DFT-r2SCAN gives As6Ir7Zn4 [Im-3m] a calculated band gap of 0.0 eV.

DFT-r2SCAN predicts that SiTcW8 [Pmma] has a calculated band gap of 0.0 eV.

r2SCANh gives Ag15Al16BiS24Te8 [P1] a calculated band gap of 1.7 eV.

r2SCAN+rVV10 predicts that Ga2SSe [Pmn21] has a calculated band gap of 2.0 eV.

DFT-HSE06 predicts that GaHSSi [Pnma] has a calculated band gap of 2.8 eV.

DFT-HSE06 gives SrAu2SnSe4 [I222] a calculated band gap of 1.3 eV.

DFT-r2SCAN predicts that monoclinic LiO3V [C2/c] has a calculated band gap of 3.4 eV. Measurements on it find a band gap of 3.1 eV (powder, 295 K, diffuse reflectance).

r2SCANh gives Cd15Ge8P32PbSi8 [P1] a calculated band gap of 1.1 eV.

HSEsol predicts that w-BN [P63mc] has a calculated band gap of 6.4 eV. Measurements on BN (h-BN, P63/mmc) find a band gap of 6.1 eV.

DFT-r2SCAN gives O7Si2Sr3 [P21/c] a calculated band gap of 4.8 eV.

HSEsol predicts that alpha-GaHO2 has a calculated band gap of 5.7 eV. Measurements on GaHO2 (α, Pnma) find an optical gap of 5.27 eV (direct allowed transition, sol-gel dip-coated film on quartz, UV-VIS absorption).

DFT-HSE06 gives O3PbTi [R-3] a calculated band gap of 3.5 eV.